Simulation summary

Formula; Space group; Case; Method; Remark; Computed E_gap [eV]; experiment
Ga₂AlP₂As; I4̄m2, tetragonal; (001) biaxial strain, ε = -2.25%; r²SCAN+D3(BJ); -; 1.55; -
K₂AgSb; Cmcm, orthorhombic; -1.5% uniaxial deformation along [100]; WC; -; 1.13; -
TaVGe₂Si₂; C2/m, monoclinic; -; GGA-PBEsol; -; 0.00; -
Na₂PtSe₂; Cmc2₁, orthorhombic; -; HSE; -; 1.83; -
wurtzite MgTe; -; -; r²SCAN0; -; 4.34; band gap = 3.49 eV (β, wurtzite, direct)
1T-HfSe₂; P3̄m1, trigonal; strained +1.8% in shear between [11̄00] and [112̄0]; HSEsol; -; 0.99; unstrained HfSe2 (P-3m1): band gap = 1.1 eV
Ba₂AgAuSb₂; P6̄m2, hexagonal; -; r²SCAN+SOC; -; 0.00; -
PbO₂; I4₁/amd, tetragonal; -; HSE; -; 0.78; PbO2 (β, P42/mnm): optical gap = 1.7 eV
L12 CrNi₃; Pm3̄m, cubic; -1% uniaxial deformation along [001]; GGA-PBEsol; -; 0.00; -
YAgAl; P6̄m2, hexagonal; -; HSE; -; 0.00; -
Sc₂N; P6₃mc, hexagonal; (112̄0) biaxial strain, ε = +3.6%; GGA-PBEsol; -; 0.00; -
ZnCdSe₂; Cm, monoclinic; 1 GPa; DD-PBE0; -; 1.84; ZnCdSe2 (alloy, F-43m) at ambient pressure: band gap = 2.1 eV (experimental value quoted from Adachi's 2009 compilation)
AgC₄N₃; Ima2, orthorhombic; -; DFT-LDA; -; 3.42; -
Cs2LiInCl6; P-3m1; -; DD-RSH-CAM; -; 7.19; -
LaRhAs; I4₁md, tetragonal; -; SOGGA; -; 0.00; -
CaLa₂VO₆; R3̄, rhombohedral; -; PBEsol+U; -; 1.62; -
CaBr2; R-3m; -; HSE06+D3(BJ); -; 5.76; -
PdInAgCu; P4mm, tetragonal; with the lattice vectors of PdAuAgCu; HSE; -; 0.00; -
In₄Al₂PSb₅; P3m1, trigonal; (0001) biaxial strain, ε = -3%; r²SCANh; -; 0.15; -
Y₃AlGeO₈; Cm, monoclinic; -; DD-r²SCANH; -; 5.64; -
TeS₂; P3̄m1, trigonal; (0001) biaxial strain, ε = +3%; LDA (VWN); -; 0.00; -
Nb5Ge; Cmmm; -; GGA-PBEsol; -; 0.00; -
InGa₃P₃As; Amm2, orthorhombic; -; PBEsol+D3; -; 0.93; -
SrSbH; R3m, rhombohedral; -; HSE; -; 0.88; -
IrIn₂; C2/m, monoclinic; -; vdW-DF2; -; 0.00; -
TaNiGe; P-62m; -; PBEsol+DMFT; -; 0.00; -
WRuAl; P3₁12, trigonal; with the lattice vectors of WCuAl; HISS+SOC; -; 0.00; -
ZnSe; -; +1.5% uniaxial deformation along [110]; HSE; -; 2.36; unstrained ZnSe (F-43m): band gap = 2.7 eV (bulk)
PtSnS4; C2/m; -; DFT-LDA; -; 0.79; -
CdHfF₆; Fm3̄m, cubic; -; r²SCAN+D3(BJ); -; 6.67; -
Zn₂SeTe; R3m, rhombohedral; -; DFT-LDA; -; 0.35; ZnSe0.5Te0.5 (alloy, F-43m): band gap = 2.12 eV
AlSb3Nb4O16; P1; -; r²SCAN50+SOC; doubtful: the cell isn't fully relaxed; 6.00; -